Computed values

According to r²SCAN, Hf3PdCoAuAl3 (space group P-6, #174) has a mean density of states in a window of roughly ±0.2 eV centred on E_F of 0.324 states/eV per atom.
According to r²SCAN, ZrS (space group P4/nmm) (+1% uniaxial strain along [100]) has a volume of 18.0 A^3/atom. As measured, unstrained ZrS (P4/nmm) has a volume of 19.88 Å³/atom (diffraction).
At the r²SCAN level, ordered In0.25Al0.75As0.25Sb0.75 (space group Pmm2, #25) shows a calculated lowest direct bandgap of 0.938 eV.
According to PET-OMat-S (machine-learned potential), Ti7Cu (space group I4/mmm, #139) has a C44 of 43.44 GPa, a ν_VRH of 0.387, a polycrystalline longitudinal elastic wave velocity v_l of 5.237 km/s, a S-wave velocity of the polycrystalline material of 2.249 km/s and a Debye temperature derived from elastic moduli of 297.1 K.
According to r²SCAN, Sr2MgH6 (space group P-3m1, #164) (uniaxial strain ε = +1% along [11-20]) (remark: doubtful) has a conduction-band effective mass of 0.43 m_0.
According to GGA-PBEsol, CoPd (space group Pmma, #51) has a magnetic moment per atom of 1.12 μB per atom. Experimentally, CoPd (alloy, Fm-3m) has a saturation moment per atom of 1.165 μB (magnetic induction).
At the SOGGA11 level, Mg7Sn (space group Fm-3m, #225) (+1% (001) biaxial strain) shows a volume of 24.6 A^3/atom.
According to MACE-MPA-0+D3(BJ) (machine-learned potential), Na3Ba3As2Bi (space group P-62m, #189) (under an applied pressure of 1.5 GPa) has a volume of 29.6 A^3/atom.
At the r²SCAN level, AuCu2GeTe4 (space group Fmm2, #42) shows a unit-cell edge length a of 8.582 Å, a b lattice parameter of 8.584 Å, a unit-cell edge length c of 11.90 Å, a density of 6.872 g cm⁻³ and a mean nearest-neighbour distance of 2.582 Å.
According to PET-MAD-S 1.6 (machine-learned potential), ordered YSc0.5In0.5N2 (space group Pmmm, #47) has a volume of 13.4 A^3/atom.
At the HSEsol level, PF3 (space group Ama2, #40) (remark: doubtful: the result may owe much to the strain of another method's geometry) shows an optical reflectivity at a wavelength of 589 nm of 3.099 %, a RI at 589 nm of 1.427, a RI at 193 nm of 1.631 and an optical extinction coefficient at a wavelength of 193 nm of 0.000.
At the LDA+U level, VS2 (space group Pa-3, #205) (two-up, two-down spin sequence) shows a magnetic moment per atom of 0.00 μB per atom.
According to HSE, Fe3Au8 (space group C2/m, #12) (FM state) has a calculated E_gap of 0.00 eV.
At the GGA-PBEsol level, TiMoCo (space group Imm2) shows a bulk modulus K of 214 GPa.
At the MEAM (force field) level, cubic NbC (-1.6% (110) biaxial strain) shows an E(ε) − E(0) of 11.87 meV atom⁻¹ and a mean in-plane normal stress in the tension-positive convention of -10.17 GPa.
At the r²SCAN level, ordered ScIn0.5Ga0.5O3 (space group R3, #146) (+1.5% strain along [11-20], no Poisson relaxation) (remark: doubtful) shows a hole eff. mass (directional harmonic avg.) of 2.036 m_0.
According to GFN1-xTB (tight binding), 3R-NbS2 (under an applied pressure of 2 GPa) has a volume of 15.4 A^3/atom.
At the GGA-PBEsol level, Ta3Al (space group P4/mmm, #123) (using the V3Al cell parameters) shows a mean density of states in a window of roughly ±0.2 eV centred on E_F of 0.465 states/eV per atom, a mean magnitude of the group velocity on the Fermi surface of 5.509 10⁵ m/s, a Hill shear modulus of 136.7 GPa, a polycrystalline Young's modulus (Hill) of 370.0 GPa, a C11 of 574.4 GPa and a C12 of 373.3 GPa.
According to GGA-PBEsol, Nb4CoPt3Si4 (space group Pm) has a mean density of states in a window of roughly ±0.4 eV centred on E_F of 0.569 states/eV per atom.
At the GGA-PBEsol level, AuInO2 (space group R-3m, #166) shows a volume of 14.7 A^3/atom.
According to r²SCAN, VB4 (space group Immm) (on the lattice of MnB4) has a mean density of states in a window of roughly ±0.2 eV centred on E_F of 0.282 states/eV per atom.
According to GGA-PBEsol, Ti3Mo2Al (space group P4/mmm, #123) has a mean density of states in a window of roughly ±0.2 eV centred on E_F of 1.013 states/eV per atom.
According to r2SCAN+D3(BJ), C14H12O8S4 (space group P-1, #2) (uniaxial strain ε = -1% along [001]) has a longest S bond length in the first coordination shell of 1.758 Å.
According to r²SCAN, Cd4Be3S6Se (space group R3m, #160) has a volume of 20.9 A^3/atom.
According to EAM (force field), FeCo3Ni3 (space group I4mm) (remark: without LO-TO splitting) has a maximum zone-center phonon frequency (no LO-TO splitting) of 307 cm⁻¹.
According to r²SCAN, As3N5 (space group C2/c, #15) (under an applied pressure of 5 GPa) has a volume of 14.5 A^3/atom.
At the r²SCAN level, Ti3NbAlCo (space group Amm2, #38) shows a calculated E_gap of 0.00 eV.
According to r²SCAN, CoPt2PdSi4 (space group Pm, #6) has a volume of 14.1 A^3/atom.
According to LDA, MoNi2Ag (space group P4/mmm, #123) has a mean density of states in a window of roughly ±0.2 eV centred on E_F of 0.697 states/eV per atom and a mean magnitude of the group velocity on the Fermi surface of 4.264 10⁵ m/s.
According to HISS, Pt7Al (space group Fm-3m) has a volume of 14.8 A^3/atom.
At the MACE-MPA-0 (machine-learned potential) level, Zr2Ir2Zn (space group P4/mbm, #127) shows a formation energy per atom of -0.61 eV atom⁻¹.
According to r²SCAN, Mg3P2O8 (space group Cmce, #64) ((001) biaxial strain, ε_∥ = +2%, ε_⊥ = 0) has an E(ε) − E(0) of 6.214 meV atom⁻¹ and a mean in-plane normal stress in the tension-positive convention of 5.353 GPa.